ZrTi3N4 (space group C2/m, #12)
functional: GGA-PBEsol
density of states within about 0.4 eV of the Fermi level: 0.398 states/eV per atom

AuAlSn2 (space group P-3m1), (11-20) surface, 9.0 Å film
functional: GGA-PBEsol
work function: 4.30 eV

magnesium aluminum oxide (space group R3m, #160), F replacing O (F_O) (site 2 of 4), 1 of 16 replaced
functional: DFT-LDA
remark: doubtful: it includes the strain energy of another functional's geometry
substitution energy: 2.95 eV

AgAlS2 (space group P3m1)
functional: GGA-PBEsol
calculated widest gap near the Fermi level: 1.778 eV
calculated gap between filled and empty levels: 1.778 eV
observed: AgAlS2 (I-42d): band gap 3.13 eV (single crystal, room-temperature gap)

Sb6SSe2Te6 (space group Cm, #8), atomically thin sheet, layer number N = 1
functional: PBE+D3(BJ)
remark: doubtful
ionization energy: 4.88 eV

LiNiOS (space group R3m, #160), (11-20) surface, 6.1 Å thick layer
functional: GGA-PBEsol
calculated band gap: 0.00 eV

rhombohedral antimony, neutral O interstitial defect (O_i), 32 atoms per supercell, pure elements as reference
functional: GGA-PBEsol
defect formation energy: -0.90 eV

Sn2BiSb3Te8 (space group Pm, #6)
functional: r2SCAN+rVV10
mean electron mass: 0.13 m_e

Ta3SiC4 (space group P-43m, #215), Ga replacing Ta (Ga_Ta), 16.7% Ga substitution
functional: DFT-LDA
remark: doubtful: the average over energy may be far from the value at the Fermi level itself, and can even change the other way
density of states within about 0.4 eV of the Fermi level: 0.456 states/eV per atom

GeSiO4 (space group Cmmm)
functional: PBE+D3(BJ)
remark: doubtful: it includes the strain energy of another functional's geometry
energy of formation: -2.19 eV/atom

YLuO3 (space group P6_3/mmc, #194), (11-20) surface, 7.3 Å thick layer
functional: GGA-PBEsol
surface energy: 1.27 J/m2

SnCu, slab cut parallel to the (10-10) plane, ≈11-Å-thick layer
functional: GGA-PBEsol
lattice constant a: 4.123 Å
lattice constant b: 4.968 Å
mean distance to the nearest neighbour: 2.560 Å
height between the outermost atoms: 9.093 Å